ScAl3Si2O10 [Pnn2] was studied in r²SCAN, where its calculated band gap equals 5.63 eV. Within r²SCAN, InGaSSe [Pmn21] (remark: doubtful: it relaxed to a cell whose proportions differ from the given one's by over 8%) is found to have a hole eff. mass (directional harmonic avg.) of 0.696 m0, a Voigt–Reuss–Hill shear modulus of 18.57 GPa, a modulus of elasticity (Hill average) of 44.34 GPa, a VRH Poisson's ratio of 0.194, a v_L (polycrystal) of 3.147 km s⁻¹ and a transverse sound velocity v_t of the polycrystalline aggregate of 1.939 km s⁻¹. Ti2NiAl8 [P4/mmm] (on the lattice of Zr2NiAl8) was studied in r²SCAN, where its mean distance to the closest neighbouring atom equals 2.669 Å and its mean bond length between the Ti site and its 12 nearest neighbours equals 2.880 Å. AuAg2Sn [I-4m2] was studied in GGA-PBEsol, where its lowest zone-center optical phonon frequency (negative if imaginary) equals 80.02 cm⁻¹, its 300 K lattice-scattering resistivity in the basal plane equals 9.075 uOhm cm, its phonon resistivity ρ_ph parallel to c at T = 300 K equals 14.54 uOhm cm, its dimensionless electron–phonon coupling λ_el-ph equals 0.326 and its electronic MFP λ_e (T = 300 K) equals 14.53 nm. Within WC, LiCo₂GaO₄ [#121] is found to have a total magnetic moment per atom of 0.00 μ_B/atom. AcHgO6I [P312] (+3% biaxial strain in the (10-10) plane) was studied in r2SCAN+rVV10, where its strain energy equals 9.574 meV/atom and its mean biaxial stress (tension positive) equals 3.253 GPa. Ge₆SiC [#160] was studied in HSE, where its average volume per atom equals 19.7 Å³ per atom. Within GGA-PBEsol, La₄Mg₃Ga [#166] is found to have a formation energy of -0.21 eV atom⁻¹. Ba₄H₄IBr₃ [#107] was studied in SCAN, where its average volume per atom equals 26.3 Å³ per atom. Sc₄La [#87] was studied in MS1, where its formation energy equals 0.08 eV atom⁻¹. Within GGA-PBEsol, ZnSiPSb [#24] is found to have a hole eff. mass (directional harmonic avg.) of 0.160 m0, a Voigt–Reuss–Hill shear modulus of 39.92 GPa, a modulus of elasticity (Hill average) of 100.7 GPa, an ω_max(Γ) of the simulation cell of 422.0 cm⁻¹, a VRH Poisson's ratio of 0.261 and a v_L (polycrystal) of 5.224 km s⁻¹. Within GGA-PBEsol, GaAl₂N₃ [#156] (-3% uniaxial strain along [0001], other dimensions held) is found to have a calculated band gap of 3.03 eV. Measurements on GaAl2N3 (alloy, P63mc) find a band gap of 4.87 eV (film, optical transmittance and reflectance). Within PET-OMat-S (machine-learned potential), FeRhF₆ [#148] (remark: without LO-TO splitting) is found to have a highest phonon wavenumber at q = 0 (without LO–TO splitting) of 579 cm⁻¹. Within GGA-PBEsol, AuCuCoSn [#156] (at 10 GPa) is found to have an average volume per atom of 15.5 Å³ per atom. Within vdW-DF-cx, Y2MnV3Al4C2 [Fmmm] (remark: not the ground state; doubtful: it includes the strain energy of another functional's geometry) is found to have a formation energy of -0.35 eV atom⁻¹. beta-titanium(III) bromide was studied in LDA, where its maximum site-projected spin moment equals 0.001 Bohr magnetons. Mn₃ZnS₂Te₂ [#6] was studied in HLE16, where its total magnetic moment per atom equals 0.00 μ_B/atom. Within MACE-MPA-0+D3(BJ) (machine-learned potential), Y2LuAlS6 [R3] is found to have an incompressibility of 81 GPa. CsSnP [#160] was studied in r²SCAN, where its hole eff. mass (directional harmonic avg.) equals 0.429 m0. Within GGA-PBEsol, Ga₄Al₂P₃As₃ [#115] (+4.5% uniaxial strain along [100], other dimensions held) is found to have a strain energy of 18.56 meV/atom and a uniaxial tensile stress (negative in compression) of 5.916 GPa. Within GGA-PBEsol, IrRh₂ [#139] is found to have a (ρλ)_ab of 3.687 10⁻¹⁶ Ω m² and a ρλ along the c-axis of 4.460 10⁻¹⁶ Ω m². MoTeS₄ [#10] (+3% biaxial strain in the (100) plane) was studied in rVV10 (remark: doubtful: it relaxed to a cell whose proportions differ from the given one's by over 8%), where its lowest zone-center optical phonon frequency (negative if imaginary) equals 74.72 cm⁻¹. Within MACE-MPA-0 (machine-learned potential), Hf2NbV5S12 [P1] (+1.2% biaxial strain in the (001) plane) is found to have a strain energy of 1.535 meV/atom and a mean biaxial stress (tension positive) of 0.989 GPa. LiNbPtZn [F-43m] was studied in LDA, where its calculated E_g (direct) equals 0.747 eV.